First-principles data

When Bi2Te3 (R-3m) is measured, the electron affinity is 5.2 eV. rev-vdW-DF2 predicts that a nanosheet of tellurobismuthite (Bi2Te3) (number of layers: 3) has a conduction band minimum below the vacuum level of 4.74 eV. GGA-PBEsol predicts that niobium replacing zirconium (Nb_Zr) in B1 I12 Zr6 [R-3] (on 1 of 12 sublattice sites) (remark: doubtful: the average over energy may be far from the value at the Fermi level itself, and can even change the other way) has a DOS within ~0.4 eV of E_F of 0.235 states/eV per atom. GGA-PBEsol predicts that a neutral vacant aluminum site (Va_Al) (next to 8 Al and 4 Mo) in Al12 Mo2 Nb1 Ti1 [I4/mmm] (32 atoms per supercell, pure elements as reference) has an E_f of 1.10 eV. MACE-MPA-0 (machine-learned potential) gives In1 Mg2 Ni3 [P63/mmc] a bulk modulus of 90 GPa. GGA-PBEsol gives Br3 Cs2 I3 Pb2 [Pmc21] an effective mass of electrons of 0.59 m_0. HISS gives manganese replacing magnesium (Mn_Mg) (next to 3 Al, 3 Ir, 4 Mg and 1 Pt) in Al2 Ir1 Mg4 Pt1 [P-6m2] (on 1 of 16 sublattice sites) a DOS within ~0.4 eV of E_F of 0.373 states/eV per atom, a spin polarization around the Fermi energy of 3.44 %, a net spin magnetic moment per cell of 3.959 μ_B and a maximum local spin moment of 4.536 μ_B. HSE06 hybrid DFT predicts that neutral antisite phosphorus on the boron sublattice (P_B) (site 3 of 5) in B5 N3 P2 [R3m] (40-atom host supercell) has a theoretical energy gap between occupied and unoccupied states of 0.000 eV. In the lab, S1 Se1 Sn1 (alloy, P-3m1) shows a band gap of 1.59 eV (nanostructure, diffuse reflectance). r2SCAN+D3(BJ) predicts that a nanosheet of S1 Se1 Sn1 [C2/m] (number of layers: 2) has a theoretical energy gap of 1.21 eV. v2-sregTM gives Pd6Ag5Bi [Cmmm] a DOS within ~0.4 eV of E_F of 0.332 states/eV per atom. OFR2 predicts that Ce2Cu2In [P4/mbm] (remark: doubtful: it includes the strain energy of another functional's geometry) has a formation enthalpy of -0.23 eV atom⁻¹. r2SCAN meta-GGA predicts that mercury replacing silver (Hg_Ag) in Ag1 Al1 S2 [P3m1] (on 1 of 9 sublattice sites) has a ΔE_sub of 1.11 eV. HSE06 hybrid DFT predicts that the (110) surface of VNbO4 [C2/m] (11.0 Å film) has a conduction band minimum below the vacuum level of 3.43 eV. Experiment gives MnGa2Se4 (I-4) an optical gap of 2.5 eV (at 298 K, from a Tauc plot of absorption, on a single crystal) and an ordered moment of 4.8 μB (for Mn, neutron powder diffraction at 4.2 and 3 K). DSH gives defect chalcopyrite MnGa2Se4 a theoretical largest energy gap near the Fermi level of 2.750 eV, a theoretical energy gap between occupied and unoccupied states of 2.750 eV and a maximum local spin moment of 4.656 μ_B. HSE06 hybrid DFT predicts that magnesium replacing sodium (Mg_Na) in La2 Na1 O6 Ru1 [P21/c] (on 1 of 4 sublattice sites) (remark: not the ground state) has a ΔE_sub of -2.14 eV. Experiment gives undoped CaF2 (Fm-3m) a band gap of 12.0 eV (approximate value). PBEsol0 predicts that Zr substituting for Ca in CaF2 [Fm-3m] (1 in 8) has a theoretical largest energy gap near the Fermi level of 7.421 eV, a theoretical energy gap between occupied and unoccupied states of 2.336 eV, a net spin magnetic moment per cell of 2 μ_B and a maximum local spin moment of 1.397 μ_B. MS-B86bl gives W substituting for Ge in GeS2 [I-42d] (1 in 10) (remark: doubtful: it includes the strain energy of another functional's geometry) a ΔE_sub of 1.13 eV. MACE-MPA-0 (machine-learned potential) gives a neutral native oxygen interstitial (O_i) in Ba3 Bi4 O12 [Im-3] (38 atoms per supercell, pure elements as reference) an E_f of 0.72 eV. HSE06 hybrid DFT gives Se substituting for Te (6-fold site) in BaAgBiTe3 [P21/m] (8.33% Se) a theoretical largest energy gap near the Fermi level of 1.423 eV and a theoretical energy gap between occupied and unoccupied states of 1.423 eV. DFT-LDA predicts that a neutral vacant indium site (Va_In) in In2 Se1 Te1 [R-3m] (28 atoms per supercell, pure elements as reference) (remark: doubtful: it includes the strain energy of another functional's geometry) has an E_f of 0.60 eV. HSE06 hybrid DFT predicts that La3Rh7Au2 [C2/m] has a DOS within ~0.4 eV of E_F of 0.491 states/eV per atom. HISS gives Ti4Ir2Co [R-3m] a magnetization M of 0.14 μB/atom. HSE06 hybrid DFT gives a (100) slab of Cr1 Mo8 W2 [C2/m] (22.9 Å thick film) (remark: doubtful: it includes the strain energy of another functional's geometry) a γ_surf of 3.90 J/m². r2SCAN meta-GGA predicts that a nanosheet of Br3 Ca1 Tl1 [P21/m] (1L nanosheet) has a VBM depth below vacuum of 6.73 eV. r2SCAN+SOC predicts that a neutral vacant hafnium site (Va_Hf) in a sheet of Hf2 Te6 Ti1 (27-atom host supercell) (remark: doubtful) has a DOS within ~0.4 eV of E_F of 0.402 states/eV per atom. DFT-LDA gives a neutral vacant indium site (Va_In) (site 2 of 2) in In3 Pt1 Ti12 [P4/mmm] (32-atom host supercell) a DOS within ~0.4 eV of E_F of 1.552 states/eV per atom. r2SCAN+SOC predicts that Au1 Ba1 Mg2 Si1 [I4mm] has a DOS within ~0.4 eV of E_F of 0.393 states/eV per atom. HSE06 hybrid DFT gives the (11-20) surface of FeNi6 [R-3] (9.8 Å film) a magnetization M of 1.20 μB/atom. PET-OMat-S (machine-learned potential) gives a (110) slab of Cu2 Ga1 Ti3 [P4/mmm] (7.9 Å thick film) a γ_surf of 1.61 J/m². r2SCAN meta-GGA gives W substituting for Ta (site 1 of 3) in Hf2Ta5C7 [R-3m] (5% W) an a of 3.185 angstrom, a lattice constant c of 54.60 angstrom, a mean dopant–neighbour distance over the 6 closest atoms of 2.233 angstrom and a per-atom volume change ΔV/V_0 of -0.254 %. AM05 predicts that beta-Cu2V2O7 [C2/c] (remark: not the ground state; doubtful: the run may have ended in a false, metastable or unconverged electronic or spin state) has a magnetization M of 0.00 μB/atom. r2SCAN meta-GGA gives the neutral boron interstitial (B_i) in Au3 In4 [C2/m] (Au-rich case, periodic cell with 28 atoms) an E_f of 2.77 eV. HSE06 hybrid DFT gives manganese replacing iron (Mn_Fe) in Fe1 Nb2 V3 [R-3m] (on 1 of 4 sublattice sites) a DOS within ~0.4 eV of E_F of 0.449 states/eV per atom.